{"compound": "hexagonal NiTe", "measured": "volume = 18.15 Å³/atom (diffraction)", "method": "r2SCAN", "volume [Å³/atom]": 18.3}
{"compound": "wurtzite AlSb", "space_group": "P63mc", "measured": "AlSb (zincblende, F-43m): band gap = 1.6 eV (0 K)", "method": "PBEsol", "calculated band gap [eV]": 0.96}
{"compound": "Sc3AlN4", "space_group": "P-6m2", "method": "GW (G₀W₀@PBEsol)", "calculated band gap [eV]": 2.26}
{"compound": "Cu2NiIn", "space_group": "F-43m", "method": "PBE", "lowest optical phonon at the zone centre (negative if imaginary) [cm⁻¹]": 138.1}
{"compound": "Ge3C", "space_group": "P-4m2", "method": "r2SCAN+D3(BJ)", "density of states within about 0.2 eV of the Fermi level [states/eV per atom]": 0.058}
{"compound": "Sn3GeO4", "space_group": "P21", "system": "-2% biaxial strain in the (010) plane", "method": "rev-vdW-DF2", "longest distance from Ge to its first shell of neighbours [Å]": 1.963, "strain normal to the (010) plane [%]": 0.252}
{"compound": "CoCuSn8", "space_group": "C222", "method": "PBEsol", "density [g/cm³]": 7.930, "mean distance to the nearest neighbour [Å]": 2.675, "lattice constant a [Å]": 6.287, "lattice constant b [Å]": 11.40, "lattice constant c [Å]": 6.267, "mean distance from the Cu site to its 8 nearest neighbours [Å]": 2.767}
{"compound": "Ni6MnO8", "space_group": "R-3m", "method": "PW91", "largest spin moment on one atom [μB]": 2.610}